DFT results

Crystal	Symmetry	System	Functional	Remark	Result	lab value
PbHgSSe	P4/mmm	-	PBEsol	-	lowest optical phonon at the zone centre (negative if imaginary) -30.64 cm⁻¹	-
Ga4TeSe2S	P3m1	-	SevenNet-l3i5+D3(BJ) (machine-learned potential)	-	lowest optical phonon at the zone centre (negative if imaginary) 15.24 cm⁻¹	-
CdPbO2	-	two-dimensional crystal	PBE	-	mean electron effective mass 0.67 m_e	-
Ta3NiSi4	Pm	-4.5% biaxial strain in the (001) plane, other dimensions held	PET-OMAD-S (machine-learned potential)	-	energy relative to the unstrained cell 96.39 meV/atom; mean in-plane stress, positive in tension -26.63 GPa	-
Zr2Fe3Ge	P6_3/mmc	no spin	PBE	doubtful	density of states within about 0.4 eV of the Fermi level 1.494 states/eV per atom	-
GeSiO4	I4_1/a	on the lattice of ZrSiO4	PBE	-	calculated band gap 0.8 eV	-
α′-Ag3In	-	at 15 GPa	LDA	doubtful	density of states within about 0.2 eV of the Fermi level 0.263 states/eV per atom	-
Ba2ZrTiO6	P4/mmm	+3% uniaxial strain along [110], other dimensions held	rigid-ion Morse (force field)	-	energy relative to the unstrained cell 9.518 meV/atom; uniaxial stress, positive in tension 6.944 GPa	-
MnAs	Pnma	-	MACE-MPA-0 (machine-learned potential)	-	volume 15 Å³/atom	-
WHfO4	P2/c	-	PBEsol	-	formation energy -2.7 eV/atom	-
Ca2FeNiO6	P4/mmm	-	PBEsol	-	volume 10 Å³/atom	-
Ti8CN7	Cmmm	+3% biaxial strain in the (001) plane	GFN1-xTB (tight binding)	-	energy relative to the unstrained cell 19.21 meV/atom; mean in-plane stress, positive in tension 10.12 GPa	-
NbS2	-	two-dimensional crystal	PBE	without LO-TO splitting	highest zone-center phonon frequency 391 cm-1	-
TiFeO3	R3c	+2.4% uniaxial strain along [0001]	rVV10+U	-	largest spin moment on one atom 3.755 μB	unstrained TiFeO3 (ilmenite, R-3): ordered moment 4 μB (for Fe)
Ho9Fe5Si8	Immm	-	PBE	-	formation energy -0.6 eV/atom	-
Ba2HgB2O6	R-3m	-	PBE0@PBE	-	calculated band gap 3.9 eV	-
Ir2GeSi2	I4/mmm	-	PET-OMat-S (machine-learned potential)	-	volume 16 Å³/atom	-
SrAlP	P4/nmm	-	PBE	-	density of states within about 0.2 eV of the Fermi level 0.212 states/eV per atom	-
GeSb2S4	I-4m2	-	PBEsol	-	lattice constant a 5.410 Å; lattice constant c 10.70 Å; density 4.713 g/cm³; mean distance to the nearest neighbour 2.679 Å	-
HfW2VO8	P-4m2	-	LAK	doubtful: it includes the strain energy of another functional's geometry	formation energy -2.6 eV/atom	-
B2 NiAl	Pm-3m	+1.5% biaxial strain in the (001) plane	PBEsol	-	lowest optical phonon at the zone centre (negative if imaginary) 295.7 cm⁻¹	-
B2AsSb	P-4m2	+1% biaxial strain in the (001) plane	MACE-MPA-0+D3(BJ) (machine-learned potential)	-	lowest optical phonon at the zone centre (negative if imaginary) 128.6 cm⁻¹	-
MnO	R-3m	+2% uniaxial strain along [11-20]	PET-OMat-S (machine-learned potential)	-	volume 12 Å³/atom	unstrained MnO (Fm-3m): volume 10.99 Å³/atom (diffraction)
RhCd2	P4/mmm	+1.6% biaxial strain in the (001) plane, other dimensions held	WC	-	density of states within about 0.2 eV of the Fermi level 0.382 states/eV per atom; mean Fermi velocity 7.089 10⁵ m/s; energy relative to the unstrained cell 6.361 meV/atom; mean in-plane stress, positive in tension 3.137 GPa	-